Simulation summary

* orthorhombic Ag3Cu3Sn2 [Pmm2]: r²SCAN density of states within about 0.4 eV of the Fermi level 0.251 states/eV per atom
* trigonal ordered W0.5Mo0.5Se0.5Te1.5 [P3m1], neutral Te-site vacancy (VTe) (site 1 of 3), relative to the pure elements, supercell of 24 atoms: SCAN (remark: doubtful: it includes the strain energy of another functional's geometry) formation energy 2.54 eV
* rhombohedral tungsten(VI) oxide [R-3c]: LDA volume 12.6 Å³/atom; vs measured: WO3 (P21/c): volume = 13.24 Å³/atom (diffraction)
* tetragonal Tl2CdSnTe4(100) [I-42m], 8.7 Å thin film: PBE0@PBE calculated band gap 2.21 eV
* rock-salt tin monoselenide(110) [Fm-3m], 6.3 Å thin film: SCAN calculated band gap 0.00 eV; vs measured: bulk SnSe (orthorhombic, Pnma): band gap = 0.9 eV
* α-trititanium pentoxide: PBE density of states within about 0.4 eV of the Fermi level 0.514 states/eV per atom, spin polarisation near the Fermi level 51.13 %, largest spin moment on one atom 0.597 μB
* Al3NPAs [P3m1], (11-20) surface, 5.5 Å film: r²SCAN ionization energy 5.43 eV
* pyrite-type palladium diarsenide: LAK density of states within about 0.4 eV of the Fermi level 0.188 states/eV per atom
* alpha-GeSe [Pnma], sheet, 1 layer: PBE0@PBE ionization energy 5.06 eV; vs measured: GeSe (orthorhombic (GeS-type, Pnma)): ionisation energy = 5.47 eV (photoemission)
* tetragonal NiCuAl2 [P4/mmm]: PET-OMat-S (machine-learned potential) volume 12.6 Å³/atom
* η2-AlCu [C2/m]: r²SCAN volume 13.7 Å³/atom; vs measured: volume = 14.03 Å³/atom (diffraction)
* monoclinic ordered SnPtS3.5Se0.5 [Cm], free-standing 2D crystal, 2-layer: PET-OMat-S+D3(BJ) (machine-learned potential) cleavage energy 0.38 J/m2
* trigonal WMo2 [P-3m1], Ta replacing W (TaW), 1 in every 9 substituted: PBEsol substitution energy -0.49 eV
* monoclinic SnMoS4 [Cm], free-standing 2D crystal, thickness 1 layer: PBE+D3(BJ) density of states within about 0.2 eV of the Fermi level 0.359 states/eV per atom
* 3R-AgRhO2: HSE06 calculated band gap 2.12 eV; vs measured: band gap = 1.7 eV (powder, diffuse reflectance)
* Pb2TeS [P4/mmm], (110) surface, 9.4 Å film: PET-OMat-S (machine-learned potential) surface energy 0.15 J/m2
* orthorhombic LaScAl2O6 [Imm2]: PBEsol lattice constant a 5.298 Å, lattice constant b 7.403 Å, lattice constant c 5.218 Å, density 5.417 g/cm³, mean distance to the nearest neighbour 1.959 Å, shortest distance between two atoms 1.874 Å
* Mg2Pb [Fm-3m], (111) surface, 12.0 Å film: r²SCAN electron affinity 3.16 eV
* MoSSe [P63mc], sheet, 4 layers: TPSS (remark: doubtful) work function 3.63 eV
* rhombohedral ordered MgS0.8Se0.2 [R3m]: PBEsol volume 23.2 Å³/atom
* orthorhombic ordered InTe0.5S0.5(100) [Pmn21], 6.3 Å thin film: RPBE (remark: doubtful: it includes the strain energy of another functional's geometry) surface energy 0.26 J/m2
* stannite copper manganese tin sulfide [I-42m]: PBE density of states within about 0.4 eV of the Fermi level 0.161 states/eV per atom, spin polarisation near the Fermi level 12.05 %, largest spin moment on one atom 4.114 μB; vs measured: ordered moment = 4.28 μB (single crystal, for Mn, 2 K, single-crystal neutron diffraction)
* C15 HfV2, Sc replacing Hf (Sc_Hf), 1 in every 8 substituted: r2SCAN+rVV10 (remark: doubtful) density of states within about 0.4 eV of the Fermi level 1.792 states/eV per atom
* cubic ordered IrIn1.25Ga0.75 [P-43m]: r²SCAN lattice constant a 6.190 Å
* tetragonal CsTlClBr(110) [P4mm], 3.4 Å thin film: PBEsol (remark: doubtful: it includes the strain energy of another functional's geometry) surface energy 0.12 J/m2
* orthorhombic NbPdSi [Pnma]: PBE lattice constant a 6.483 Å, lattice constant b 3.776 Å, lattice constant c 7.497 Å, density 8.231 g/cm³, mean distance to the nearest neighbour 2.519 Å, shortest distance between two atoms 2.428 Å; vs measured: a = 6.43, b = 3.767, c = 7.444 Å (Guinier powder X-ray diffraction, on the paper's own axes)
* orthorhombic FeCo2Pt(110) [Pmmm], 4.2 Å thin film: EAM (force field) surface energy 2.28 J/m2
* GaAl2P3, (010)-oriented film, roughly 12 Å in thickness, a {110} face of the cubic parent, outermost phosphorus substituted with antimony: PBEsol ionization energy 4.21 eV
* β-tin nitride(0001) [P63/m], 5.2 Å thin film: PBEsol (remark: doubtful: the gap is so narrow that the bands may be crossed or inverted) calculated band gap 0.05 eV; vs measured: bulk Sn3N4 (Fd-3m): band gap = 1.6 eV (powder, soft X-ray absorption and emission spectroscopy)
* Bi2OS2 [P4/nmm], sheet, 1 layer: r2SCAN+D3(BJ) ionization energy 5.13 eV
* MgGeN2 [P3m1], (11-20) surface, 6.4 Å film: SevenNet-0 (machine-learned potential) surface energy 1.09 J/m2
* tetragonal HfWTe8(100) [P422], 19.4 Å thin film: PW91 density of states within about 0.2 eV of the Fermi level 0.522 states/eV per atom